Calculated properties

PBE0@PBE predicts that cubic LaAlO3 has a theoretical lowest direct band-gap energy E_dir of 6.011 eV. Measurements on LaAlO3 (R-3c) find a band gap of 5.6 eV (single crystal, optical measurement).
DFT-r2SCAN gives trirutile MgBi2O6 (remark: doubtful: the gap is so narrow that the bands may be crossed or inverted) a theoretical lowest direct band-gap energy E_dir of 0.034 eV. Experiment gives it a band gap of 1.8 eV (powder, optical band gap).
HSE06@PBE gives Cd2Hg2Cl3I5 in No. 25 ((001) in-plane biaxial strain of +1%) a theoretical lowest direct band-gap energy E_dir of 2.093 eV.
HSE06@PBE predicts that SnGeSi2O8 in No. 143 (under 8 GPa) has a theoretical lowest direct band-gap energy E_dir of 4.907 eV.
GW (G0W0@PBE) predicts that NaICl2 in No. 166 has a theoretical lowest direct band-gap energy E_dir of 4.405 eV.
DFT-HSE06 gives Pb2SrZr3O9 in No. 123 (cell parameters taken from Ba2SrZr3O9) a theoretical lowest direct band-gap energy E_dir of 3.936 eV.
DFT-HSE06 predicts that Na2Se in No. 194 (cell parameters taken from Na2S) has a theoretical lowest direct band-gap energy E_dir of 2.440 eV.
HSE06@PBE predicts that valentinite (Sb2O3) ((001) in-plane biaxial strain of +3%) has a theoretical lowest direct band-gap energy E_dir of 3.170 eV. When unstrained Sb2O3 (orthorhombic, Pccn) is measured, the optical gap is 3.3 eV.
PBE0@PBE predicts that spinel Y2CdS4 has a theoretical lowest direct band-gap energy E_dir of 2.833 eV.
DFT-HSE06 predicts that CdSeO4 in No. 63 has a theoretical lowest direct band-gap energy E_dir of 3.893 eV.
HSE06@PBE gives sphalerite ZnTe ((001) in-plane biaxial strain of +1%) a theoretical lowest direct band-gap energy E_dir of 2.129 eV. Experiment gives unstrained ZnTe (zincblende, F-43m) a band gap of 2.28 eV (300 K).
DFT-HSE06 predicts that ScAlN2 in P3m1 (at 3 GPa) has a theoretical lowest direct band-gap energy E_dir of 4.492 eV.
MS2 gives HfTiO4 in No. 119 a theoretical lowest direct band-gap energy E_dir of 3.024 eV.
DFT-PBEsol predicts that a freestanding sheet of SbBiSeTe2 has a theoretical lowest direct band-gap energy E_dir of 1.008 eV.
PBE+D3(BJ) gives rock-salt NaCl a theoretical lowest direct band-gap energy E_dir of 5.143 eV. As measured, it has a band gap of 8.6 eV (298 K).
rSCAN predicts that MgZnSi2O6 in No. 8 has a theoretical lowest direct band-gap energy E_dir of 2.437 eV.